Simulation summary

Ni3Si [I4/mmm] / DFT-PBEsol / resistivity times mean free path, ρλ (in the basal plane): 12.44 10⁻¹⁶ Ω m² / resistivity times mean free path, ρλ (along c): 5.222 10⁻¹⁶ Ω m² / energy relative to the Pm-3m structure: 52.79 meV/atom
PbSnBa₂O₆ [C2/m], +1% uniaxial strain along [100] / DD-r2SCANH / calculated band gap: 1.86 eV
CdZn3Se3Te [R3m], on the lattice of MgZn3Se3Te / evGW0@r2SCAN / calculated smallest direct gap: 1.909 eV
In₃AuBa [I4mm] / DFT-PBEsol / volume: 27.0 Å³ per atom
1T-TaTe2 [P-3m1] / rVV10 / volume: 28.2 Å³ per atom [expt.: TaTe2 (C2/m): volume = 26.32 Å³/atom (diffraction)]
NaC₂O₂ [C2/m] / DFT-PBEsol / density: 2.044 g/cm³ / mean distance to the nearest neighbour: 1.487 Å / lattice constant a: 12.41 Å / lattice constant b: 6.238 Å / lattice constant c: 3.423 Å / β of the conventional cell: 104.3 °
HfCa₄Ba₂O₈ [I4/mmm] / revPBE0+SOC (remark: doubtful: the cell and its end members may not have kept one structure) / energy of mixing from Ba6HfO8 and Ca6HfO8 in the Fm-3m structure: 134.4 meV/atom
Zn₄Cd₂MgO₇ [Cm], -0.5% biaxial strain in the (001) plane / PBE0 / calculated smallest direct gap: 3.151 eV / energy relative to the unstrained cell: 0.417 meV/atom / mean in-plane stress, positive in tension: -1.228 GPa
ZnCuRhY [F4̄3m] / DFT-HSE06 / density of states within about 0.2 eV of the Fermi level: 0.459 states/eV per atom / mean Fermi velocity: 6.587 10⁵ m/s / shear modulus (Hill average): 4.21 GPa / Young's modulus (Hill average): 12.46 GPa / elastic constant C11: 109.6 GPa / elastic constant C12: 101.3 GPa
Mo₂ZrTi₂ [R3̄m] / DFT-PBEsol / lowest optical phonon at the zone centre (negative if imaginary): 134.6 cm⁻¹ / resistivity from phonons at 300 K (in the basal plane): 70.08 μΩ cm / resistivity from phonons at 300 K (along c): 38.16 μΩ cm / electron-phonon coupling constant λ: 0.971 / electrons' mean free path at 300 K: 1.861 nm
In2B3N5 [I-4m2] / DFT-HSE06 / density: 6.154 g/cm³ / mean distance to the nearest neighbour: 1.768 Å / lattice constant a: 2.842 Å / lattice constant c: 22.18 Å / mean distance from the B site to its 4 nearest neighbours: 1.651 Å
In₆Rh [P4/mmm], on the lattice of NiIn6 / DFT (LDA) / density of states within about 0.2 eV of the Fermi level: 0.480 states/eV per atom
AlGa₆P₅As₂ [R3m], on the lattice of In6AlP5As2 / DFT-r2SCAN / calculated smallest direct gap: 0.320 eV
AlB₃N₃As [R3m] / BEEF-vdW / volume: 9.1 Å³ per atom
SnSi₂ [I4₁/amd], -0.75% biaxial strain in the (001) plane / PET-OMat-S (machine-learned potential) / energy relative to the unstrained cell: 0.965 meV/atom / mean in-plane stress, positive in tension: -0.832 GPa
AlIn₃As₄ [R3m] / DFT (LDA) / calculated band gap: 0.00 eV
Fe₅V₃ [R32] / DFT-PBEsol (remark: doubtful) / transverse speed of sound in a polycrystal: 3.737 km/s / elastic Debye temperature: 552.9 K
B2NP [P-4m2], +2.4% biaxial strain in the (001) plane / DFT-PBEsol (remark: without LO-TO splitting) / top optical phonon: 884 cm⁻¹
BiSnAg [F4̄3m] / TM / volume: 26.5 Å³ per atom
Al₄Rh₂Ir [Cmmm] / PET-OMat-S (machine-learned potential) / lowest optical phonon at the zone centre (negative if imaginary): 110.3 cm⁻¹
Sn₂Pd₂Ba [C2/m] / MACE-MPA-0 (machine-learned potential) / shear modulus (Hill average): 16.54 GPa / Young's modulus (Hill average): 44.79 GPa / Poisson's ratio (Hill average): 0.354 / longitudinal speed of sound in a polycrystal: 3.131 km/s / transverse speed of sound in a polycrystal: 1.490 km/s / elastic Debye temperature: 168.0 K
NbHfCN [P6̄m2] / PET-MAD-S 1.6 (machine-learned potential) / volume: 11.5 Å³ per atom
ReWS₃Se [P3m1] / HSE06+D3(BJ) / energy of formation: -0.65 eV per atom
AgZn₂Nb [P4/mmm] / DFT-PBEsol / density of states within about 0.2 eV of the Fermi level: 0.382 states/eV per atom / mean Fermi velocity: 6.084 10⁵ m/s / shear modulus (Hill average): 52.99 GPa / Young's modulus (Hill average): 140.8 GPa / elastic constant C11: 224.4 GPa / elastic constant C12: 85.54 GPa
Al₂CS [I4̄2d] / DFT-PBEsol / calculated smallest direct gap: 1.556 eV
AlGaMn [P4₂/mmc] / DFT-HSE06 / density of states within about 0.2 eV of the Fermi level: 0.344 states/eV per atom / spin polarisation near the Fermi level: -11.44 % / largest spin moment on one atom: 3.628 μB
SnIn [P4/mmm], +2% uniaxial strain along [100] / optB88-vdW (remark: doubtful: the k-mesh, or the interpolation on it, may be too coarse; without LO-TO splitting) / top optical phonon: 84 cm⁻¹
ReBa₂H₇ [Cm], +1.6% biaxial strain in the (001) plane, other dimensions held / DFT-HSE06 / calculated smallest direct gap: 2.631 eV
SnGe₅Pb₂ [Cmm2] / DFT-r2SCAN / density: 6.479 g/cm³ / mean distance to the nearest neighbour: 2.594 Å / lattice constant a: 8.570 Å / lattice constant b: 8.646 Å / lattice constant c: 6.201 Å / mean distance from the Pb site to its 4 nearest neighbours: 2.746 Å
SnInSb [P3m1], on the lattice of AuSnSb / DFT-r2SCAN (remark: doubtful) / mean Fermi velocity: 9.870 10⁵ m/s
SnSi₃ [P4̄m2], at 0.5 GPa / GFN1-xTB (tight binding) / lowest optical phonon at the zone centre (negative if imaginary): 71.47 cm⁻¹
NiAs-type BaO, +1% biaxial strain in the (10-10) plane / rigid-ion Morse (force field) / volume: 21.1 Å³ per atom